Q: What does WC give for Bi3Mg4K (space group P4/mmm, tetragonal)?
A: The formation energy is -0.4 eV/atom.

Task: estimate the r2SCAN+SOC result for RuRhPtAl (space group F-43m) (on the lattice of RuCoPtAl).
Answer: density of states within about 0.2 eV of the Fermi level 1.267 states/eV per atom

Task: estimate the PBEsol result for CoVGe (space group Pnma, orthorhombic) (-2.4% isotropic strain within the (001) plane) (remark: doubtful: the average over energy may be far from the value at the Fermi level itself, and can even change the other way).
Answer: density of states within about 0.4 eV of the Fermi level 0.910 states/eV per atom

Q: What does PET-OMat-S (machine-learned potential) give for ordered Sn1.5Si1.5N4 (space group R3, rhombohedral) (remark: without LO-TO splitting)?
A: The highest zone-center phonon frequency is 920 cm-1.

Task: estimate the r2SCAN+rVV10 result for Ru3Ni (space group Imm2).
Answer: volume 13 Å³/atom

Q: What does r2SCAN+rVV10 give for Pt2MnSe6 (space group C2/m, monoclinic) (ferromagnetic (001) planes stacked antiferromagnetically)?
A: The largest spin moment on one atom is 3.376 μB and the energy relative to the ferromagnetic start is 2.18 meV per Mn atom.

Q: What does r2SCAN+SOC give for InB2N3 (space group P63/m, hexagonal) (remark: doubtful: it includes the strain energy of another functional's geometry)?
A: The formation energy is -0.6 eV/atom.

Task: estimate the r2SCAN result for W7Ta (space group P4/mmm, tetragonal) (+2% biaxial strain in (100), no Poisson relaxation).
Answer: mean distance to the nearest neighbour 2.773 Å, shortest distance from Ta to its first shell of neighbours 2.789 Å and longest distance from Ta to its first shell of neighbours 2.824 Å

Task: estimate the MACE-MPA-0 (machine-learned potential) result for Sn4Pd3Co (space group P-3m1, trigonal) (in the unit cell of CoCu3Sn4).
Answer: shear modulus (Hill average) 38.97 GPa, Young's modulus (Hill average) 107.5 GPa, elastic constant C11 170.1 GPa, elastic constant C12 129.6 GPa, elastic constant C13 114.0 GPa and elastic constant C33 316.1 GPa

Task: estimate the EV93 result for Y3Ir2AgIn3 (space group P-62m).
Answer: calculated band gap 0.0 eV

Task: estimate the r2SCAN+rVV10 result for MgTeMoO6 (space group P21212, orthorhombic) (+2% isotropic strain within the (001) plane).
Answer: volume 13 Å³/atom
Experimentally, unstrained MgTeMoO6 (P21212) has a volume of 13.12 Å³/atom (296 K, diffraction).

Q: What does PBEsol give for SnFeAg2S4 (space group Fmm2, orthorhombic) (-2% isotropic strain within the (001) plane)?
A: The volume is 22 Å³/atom.
In the lab, unstrained SnFeAg2S4 (I-42m) shows a volume of 22.57 Å³/atom (diffraction).

Q: What does PBEsol give for MoTaNb4Zr2Ge4 (space group I4mm, tetragonal)?
A: The density of states within about 0.4 eV of the Fermi level is 0.559 states/eV per atom, the elastic constant C11 is 370.8 GPa, the elastic constant C12 is 50.59 GPa, the elastic constant C13 is 100.0 GPa, the elastic constant C33 is 352.2 GPa and the elastic constant C44 is 64.50 GPa.

Task: estimate the TM result for AlVCo (space group I4mm, tetragonal) (remark: doubtful: it includes the strain energy of another functional's geometry).
Answer: formation energy -0.3 eV/atom

Q: What does rVV10 give for C2HCl5 (space group Pnma, orthorhombic) (under uniaxial strain of +0.8% in the [001] direction)?
A: The mean electron effective mass is 1.99 m_e.

Task: estimate the HSE06 result for Bi2Ca4O (space group I4/mmm, tetragonal).
Answer: calculated band gap 1.5 eV

Task: estimate the r2SCAN result for AlCo2Zr (space group Pm-3m, cubic) (remark: doubtful).
Answer: formation energy -0.4 eV/atom

Q: What does r2SCAN give for NaKFrSb (space group P-3m1, trigonal)?
A: The bulk modulus is 11 GPa.

Q: What does GAM give for Pd8Pt4ScZr3 (space group I4/mmm, tetragonal)?
A: The volume is 17 Å³/atom.

Task: estimate the r2SCAN+D3(BJ) result for VZr2Hf3N6 (space group P3m1, trigonal).
Answer: density of states within about 0.4 eV of the Fermi level 0.394 states/eV per atom

Task: estimate the r2SCAN+SOC result for VLuNO (space group P4/mmm, tetragonal).
Answer: largest spin moment on one atom 2.420 μB and largest orbital moment on one atom, in size 0.027 μB

Q: What does MACE-MPA-0 (machine-learned potential) give for CuO (space group Cmce) (+0.5% uniaxial strain along [100]) (remark: doubtful: it relaxed to a cell whose proportions differ from the given one's by over 8%)?
A: The energy relative to the unstrained cell is 0.232 meV/atom and the uniaxial stress, positive in tension is 1.328 GPa.

Task: estimate the PBEsol result for AgLiSi2 (space group P-6m2, hexagonal) (remark: without LO-TO splitting).
Answer: highest zone-center phonon frequency 651 cm-1

Task: estimate the GW (G0W0 from r2SCAN) result for PbZn2STe2 (space group Imm2).
Answer: calculated band gap 1.5 eV

Q: What does r2SCAN give for MgHg5SeTe5 (space group P3m1) (-0.75% uniaxial strain along [1-100])?
A: The refractive index at 193 nm is 1.707 and the extinction coefficient at 193 nm is 2.110.

Task: estimate the PBEsol+D3(BJ) result for C6H2F4O2 (space group P21/c, monoclinic) (+3% isotropic strain within the (010) plane).
Answer: mean electron effective mass 0.64 m_e

Q: What does rev-vdW-DF2 give for PbPdCl6 (space group R-3m, rhombohedral)?
A: The mean electron effective mass is 0.28 m_e.

Q: What does HSE06 give for Sr2VPtO6 (space group Fm-3m)?
A: The calculated band gap is 0.0 eV.

Task: estimate the PBEsol result for Si2CN4 (space group Aea2, orthorhombic) (-1.5% isotropic strain within the (010) plane).
Answer: hole mass (harmonic mean over directions) 2.123 m_e, energy relative to the unstrained cell 3.173 meV/atom and mean in-plane stress, positive in tension -2.540 GPa

Task: estimate the HSE06 result for NiAs-type SnIr (at 12 GPa).
Answer: calculated band gap 0.0 eV

Q: What does LDA (VWN) give for Ir2RhCo4Ni (space group P4/mmm)?
A: The density of states within about 0.2 eV of the Fermi level is 1.612 states/eV per atom, the spin polarisation near the Fermi level is -5.72 % and the largest spin moment on one atom is 0.753 μB.

Task: estimate the mBEEF result for CuSrTeF (space group P4/nmm, tetragonal).
Answer: volume 21 Å³/atom